phonons at Γ and the response to a field (r²SCAN+rVV10) gives Ga2AlTe3 [C2/m] a static dielectric constant used in AMSET of 10.0 and an effective polar-optical-phonon (POP) energy of 25 meV.
HSE06 gives NaTeF5 (sodium pentafluorotellurate(IV)) [No. 62] a calculated bandgap of 6.88 eV.
r²SCAN+DMFT at 600 K with a fixed double counting predicts that Fe5Ni4 [No. 139] has a change in resistivity ρ on lowering the assumed scattering rate from Γ to Γ/10 of 4 % and an electronic contribution to the thermal conductivity of the paramagnetic phase at 600 K (DMFT) of 17.1 W m⁻¹ K⁻¹.
r²SCAN+rVV10 gives Cu2ZnGeTe4 [I-42m] a B_0 of 57 GPa.
DD-r²SCANH with spin-orbit coupling predicts that NbSbO5 [Cc] has a calculated bandgap of 5.27 eV.
DD-RSH-CAM with spin-orbit coupling gives β-indium(II) selenide [No. 194] a calculated DD-RSH-CAM minimum direct gap minus fundamental gap of 0.00 eV.
Boltzmann equation in r²SCAN+rVV10 gives K2Te3 [Pnma] a Wigner coherence term as a fraction of the total lattice thermal conductivity at room temperature (r2SCAN, Boltzmann transport) of 20.47 %, a max/min LTC anisotropy at room temperature (DFT-r2SCAN + BTE) of 1.06, a smallest eigenvalue of the κ_L tensor at room temperature (r2SCAN-BTE) of 0.53 W m⁻¹ K⁻¹, an average phonon linewidth-to-frequency ratio at room temperature from the Boltzmann transport equation with r2SCAN of 4.95 % and a κ_l,avg (300 K, phonon BTE, r2SCAN) of 0.54 W m⁻¹ K⁻¹.
r²SCAN, from the Fermi surface predicts that fluorite-type nickel disilicide has a ⟨ω_p⟩ of 5.46 eV. Experimentally, it has a plasma energy of 4.6 eV.